DFT results

We ran DD-PBE0 on Ba2Sc2O5 (P4/mmm) (3 GPa) and found that its calculated smallest direct gap is 3.633 eV.

We ran GGA-PBEsol on ScRuGa (P-62m) and found that its lowest optical phonon at the zone centre (negative if imaginary) is 98.77 cm⁻¹.

When Cd3PbSTe3 (P3m1) is calculated with r²SCAN, the energy of formation is -0.51 eV/atom.

We ran r2SCAN+rVV10 on 2H-MoTe2 (P63/mmc) (-3% biaxial strain in the (0001) plane, other dimensions held) and found that its calculated smallest direct gap is 1.199 eV. As measured, unstrained MoTe2 (P63/mmc) has a smallest direct gap of 1.03 eV (room-temperature photoluminescence).